Calculated properties

CsCl-type RuSi (space group Pm-3m) | LDA | near-Fermi-level density of states (DOS, window half-width ≈ 0.4 eV): 0.147 states/eV per atom
Hf3S5Te (space group P31m) | rVV10 | C13: 9.04 GPa | C33: 34.01 GPa | C44: 8.43 GPa | Poisson's ratio from the Hill-averaged bulk and shear moduli: 0.232
Fe3Ge (space group Pm-3m), -2% [111] uniaxial strain | r2SCAN | a: 3.653 Å | theoretical density: 8.185 g/cm^3 | average nearest-neighbor distance ⟨d_NN⟩: 2.562 Å | shortest Ge–neighbor distance in the first coordination shell: 2.562 Å | maximum distance from Ge to its first-shell neighbors: 2.604 Å | avg. transverse strain ε_T: 0.455 % [experiment: unstrained Fe3Ge (cubic L1_2 (ε1), Pm-3m): a = 3.66 Å]
SrRhSn (space group P4/nmm), +3% [110] uniaxial strain | PBEsol | calculated energy gap: 0.00 eV
ScGaAlN3 (space group Imm2) | HSE06 | calculated smallest valence-to-conduction band gap at the same k-point: 3.366 eV
AgAlS2 (space group R-3m) | PBEsol on HSE06 bands+SOC | orientation-averaged electron mobility at 300 K: 214.0 cm²/(V s) | electron mobility perpendicular to the c axis at 300 K: 212.9 cm²/(V s) | μ_e,∥c (300 K): 216.2 cm²/(V s) | orientation-averaged mobility of holes at 300 K: 34.57 cm²/(V s) | basal-plane hole mobility at 300 K: 40.03 cm²/(V s) | c-axis hole mobility at 300 K: 23.65 cm²/(V s)
Sc2S2Te (space group Immm), (100) biaxial strain, ε = +4.5% | PBEsol0 | calculated energy gap: 2.02 eV
AgHg2InSe4 (space group Cm) | r2SCAN | frequency of the highest optical mode at Γ in the computed cell: 212.0 cm^-1
ZnCdSn2O6 (space group R3) | r²SCANh | calculated energy gap: 2.53 eV
YScIn2N4 (space group P4mm) | HISS | K_0: 200 GPa
half-Heusler TiIrAs, at a pressure of 4 GPa | HSE06 | V/N: 16.6 Å³ per atom
beta-NaFeO2-type ZnGeN2, -2% [100] uniaxial strain | PBEsol | static k value: 10.5
Sc2GaAlN4 (space group I-4), (001) biaxial strain, ε = +1.6% | MACE-MPA-0 (machine-learned potential) | V/N: 12.9 Å³ per atom
YLu2ScO6 (space group P1) | r2SCAN (remark: without LO-TO splitting) | highest Γ-point phonon frequency: 652 cm^-1
Ba4Ge3O10 (space group I4/mmm), -1.5% [110] uniaxial strain | optPBE-vdW | calculated energy gap: 0.22 eV
La2CoRhSi6 (space group Amm2) | MACE-MPA-0 (machine-learned potential) | polycrystalline shear wave velocity: 3.321 km/s | Θ_D (elastic): 423.4 K
FrCu3S2 (space group P-3m1) | BLYP+D4+SOC | K_0: 19 GPa
VSb2 (space group I4/mcm) | SCAN | near-Fermi-level density of states (DOS, window half-width ≈ 0.2 eV): 0.720 states/eV per atom
Fe4GaAlSn2 (space group Pmmm) | PBEsol | V/N: 13.1 Å³ per atom
RbYS2 (space group P63/mmc), +0.75% biaxial strain in the (10-10) plane | HSE06+BSE | binding energy E_b of the lowest-energy direct exciton: 0.586 eV | E_X (lowest bright state): 3.438 eV | index of refraction at 589 nm (excitons included): 2.380
BeZnS2 (space group Pmn21) | SevenNet-l3i5 (machine-learned potential) | V/N: 17.1 Å³ per atom
CsRb2KH4 (space group Cmmm) | PBEsol | longitudinal wave speed c_L in a polycrystal: 2.943 km/s | polycrystalline shear wave velocity: 1.790 km/s | Θ_D (elastic): 198.6 K
Al3BP3N (space group Pmm2) | LDA | E_f: -0.50 eV atom⁻¹
CrSi2 (space group Fddd), (001) biaxial strain, ε = +2% | revM06 | V/N: 11.7 Å³ per atom [experiment: unstrained CrSi2 (P6422): volume 12.02 Å³/atom (diffraction)]